DFT results

[DFT-PBEsol] Cd3BeS3Se (R3m): average volume per atom = 22.4 Å^3/atom
[PET-OMAD-S (machine-learned potential)] TaNbMo₄P₆ (Cm, No. 8), -1.5% isotropic strain within the (100) plane: E_strain = 7.788 meV/atom, mean in-plane stress σ_∥ (positive = tensile) = -5.614 GPa
[rev-vdW-DF2] PbGeO₂, nanosheet: calculated minimum direct band gap = 2.751 eV
[PBE+D3] alpha-cristobalite SiO₂ (remark: doubtful: it includes the strain energy of another functional's geometry): E_form = -2.74 eV atom⁻¹ [measured: formation enthalpy = -908.3 kJ/mol (298 K)]
[DFT-PBE] cubic perovskite TlCrF₃: electronic density of states near the Fermi level (within about 0.4 eV) = 0.217 states/eV per atom, spin polarization P close to the Fermi level = 97.54 %, largest on-site spin moment = 3.738 μB
[DFT-r2SCAN] Ge₂ZrO₆ (Immm, No. 71): reciprocal of the direction-averaged inverse hole effective mass = 1.579 m_e
[GW (G₀W₀@PBE)] Li₃Sb (Fm3̄m, No. 225): calculated minimum direct band gap = 3.055 eV [measured: Li3Sb (Fm-3m): smallest direct gap = 3.1 eV (film, optical)]
[DFT-PBE] ScInN₂ (R3̄m, No. 166), uniaxial strain ε = +1.2% along [11̄00]: average strain perpendicular to the loading direction = -0.271 %